With r²SCAN, we obtain for HfPdAuAl (space group P4_2/mmc, No. 131) (NM calculation) a mean atomic volume of 17.0 Å³/atom.
Calculations on Mn2F5 (space group C2/c) with r2SCAN+U+rVV10 yield a mean atomic volume of 12.8 Å³/atom.
As measured, Al2Se3 (Cc) has a volume of 24.63 Å³/atom (diffraction). Calculations on Al2Se3 (space group P2_1/m, No. 11) with r2SCAN+rVV10 yield a mean atomic volume of 26.2 Å³/atom.
Calculations on MgBe6C2N2 (space group P-4m2, No. 115) with r²SCAN yield a mean atomic volume of 7.6 Å³/atom.
Calculations on K2NaAlH6 (space group Fm-3m) with r²SCAN yield a mean atomic volume of 13.0 Å³/atom.
With r²SCAN, we obtain for Cu2Ti2O5 (space group P-1, No. 2) a mean atomic volume of 11.5 Å³/atom.
With r²SCAN, we obtain for BaZrWN4 (space group P212121) a mean atomic volume of 16.2 Å³/atom.
With r²SCAN, we obtain for Mo3Ge2 (space group P4/mbm) a mean atomic volume of 15.2 Å³/atom.
With r²SCAN, we obtain for ScIn4N5 (space group Pmc2_1, No. 26) a mean atomic volume of 15.3 Å³/atom.
Calculations on Au2O3Se3S (space group P1, No. 1) with r2SCAN+rVV10 yield a mean atomic volume of 19.9 Å³/atom.
With r²SCAN, we obtain for MoSe (space group C2/m) a mean atomic volume of 20.4 Å³/atom.
Calculations on ScVWO7 (space group Cm, No. 8) with r2SCAN+rVV10 yield a mean atomic volume of 13.0 Å³/atom.
Calculations on LaZnO2 (space group P4/nmm) with r²SCAN yield a mean atomic volume of 14.5 Å³/atom.
Calculations on TiTa2Fe4IrSn3 (space group I-4m2, No. 119) with PBEsol yield a mean atomic volume of 15.4 Å³/atom.
With r2SCAN+rVV10, we obtain for HgGeMoBr6 (space group P4/nmm) a mean atomic volume of 33.1 Å³/atom.
Calculations on Zr2Mn3Fe (space group Ama2, No. 40) with r²SCAN yield a mean atomic volume of 16.0 Å³/atom.